DFT results

Experimentally, the (001) surface of NaBr (Fm-3m) has a surface energy of 0.178 J/m² ((001) face, extrapolated to 0 K, cleavage or contact angle). A (001) slab of B1 sodium bromide (11.8 Å film) was studied in PET-MAD-S 1.6+D3(BJ) (machine-learned potential), where its surface energy equals 0.27 J/m2.
Within PBE, HfSnO4 in P-4m2 is found to have a highest zone-centre vibration of the computed cell of 719.8 cm⁻¹.
A thin film exposing the (100) face of zirconia (ZrO2) (about 9 Å thick, with Hf for the outermost Zr) was studied in HSE03, where its ionization energy equals 5.92 eV.
Within r2SCAN, a neutral Ga-site vacancy in Sr2GaSbO6 in P4/mbm, No. 127 (40-atom cell) (remark: doubtful) is found to have a net spin moment of the cell of 3 μB.
Within PBE, CaRu2Ge2 in I4/mmm, No. 139 is found to have a lattice constant a of 4.285 Å and a lattice constant c of 10.05 Å.
ordered SnS1.5Se0.5 in Pmc21, No. 26 was studied in PBE+D3(BJ), where its lattice constant a equals 3.710 Å, its lattice constant b equals 6.416 Å, its lattice constant c equals 11.82 Å, its density equals 4.871 g/cm³, its mean distance to the nearest neighbour equals 2.606 Å and its mean spacing of the layers equals 5.909 Å.
A (10-10) slab of K2Sb2HfS6 in P-3, No. 147 (5.9 Å film) was studied in PBE, where its electron affinity equals 3.39 eV.
SnGe2N4 in P21/m, No. 11 was studied in PBE, where its volume equals 14.2 Å³/atom.
Cr8CN3 in C222 was studied in MACE-MPA-0 (machine-learned potential), where its shear modulus (Hill average) equals 86.91 GPa, its Young's modulus (Hill average) equals 230.1 GPa, its highest zone-centre vibration of the computed cell equals 603.4 cm⁻¹, its Poisson's ratio (Hill average) equals 0.324, its longitudinal speed of sound in a polycrystal equals 7.005 km/s and its transverse speed of sound in a polycrystal equals 3.578 km/s.
Within LDA, a (001) slab of PdNi in C2/m, No. 12 (4.3 Å film) is found to have a net moment of 0.54 μB/atom.
Within r2SCAN, a (111) slab of antifluorite potassium sulfide (4.3 Å film) is found to have a mean distance to the nearest neighbour of 3.208 Å, a distance between the film's outermost nuclei of 2.137 Å and a shortest distance between two atoms of 3.208 Å.
ordered Hf0.5Zr0.5Au2 in C2/m, No. 12 was studied in PBEsol, where its lattice constant a equals 9.418 Å, its lattice constant b equals 3.523 Å, its lattice constant c equals 7.115 Å, its density equals 16.07 g/cm³, its mean distance to the nearest neighbour equals 2.879 Å and its β of the conventional cell equals 112.2 °.
Experimentally, Rh (Fm-3m) has a volume of 13.75 Å³/atom (diffraction). Within optB86b-vdW, Rh in Fm-3m is found to have a volume of 13.7 Å³/atom.
Neutral Ti on the Ta site in TiTaSi4 in F222, No. 22 (36-atom cell) was studied in r2SCAN, where its mean outward shift of the defect site's first shell of neighbours equals -0.023 Å and its largest shift of a host atom equals 0.049 Å.
Within PET-MAD-S 1.6 (machine-learned potential), Cd2InGa3S8 in C2, No. 5 is found to have a bulk modulus of 40 GPa.
Within PBE, a (101) slab of epsilon-titanium hydride (7.6 Å film) is found to have a density of states within about 0.2 eV of the Fermi level of 0.571 states/eV per atom.
Cs2SnBrI5 in I4mm, No. 107 was studied in r2SCAN, where its lattice constant a equals 8.315 Å and its lattice constant c equals 11.67 Å.
The (110) surface of RhCuAl2 in P4/mmm (4.2 Å film) was studied in PBE, where its work function equals 4.72 eV.
A (110) slab of Li3PS2Se2 in Fmm2, No. 42 (5.8 Å film) was studied in PET-OMAD-S (machine-learned potential), where its surface energy equals 0.28 J/m2.
Hf4Zr2C5N in Pm, No. 6 was studied in PBE (remark: doubtful: it includes the strain energy of another functional's geometry), where its energy of formation equals -1.13 eV/atom.
Within PBE, a neutral Te-site vacancy (6-fold site) in a sheet of ordered Sb2S1.5Te1.5 (20-atom cell) is found to have a calculated widest gap near the Fermi level of 1.040 eV and a calculated gap between filled and empty levels of 1.040 eV.
Within HSE06@PBE, ordered In0.5Ga0.5Se in R3m, No. 160 is found to have a calculated band gap of 0.91 eV.
Within r2SCAN, a (11-20) slab of 1T-palladium ditelluride (4.0 Å film) is found to have a density of states within about 0.2 eV of the Fermi level of 0.482 states/eV per atom.
A neutral O-site vacancy (next to 2 Sn) in Pb2SnTiO6 in Pm, No. 6 (30-atom cell) was studied in PBE, where its mean outward shift of the defect site's first shell of neighbours equals -0.192 Å and its largest shift of a host atom equals 0.230 Å.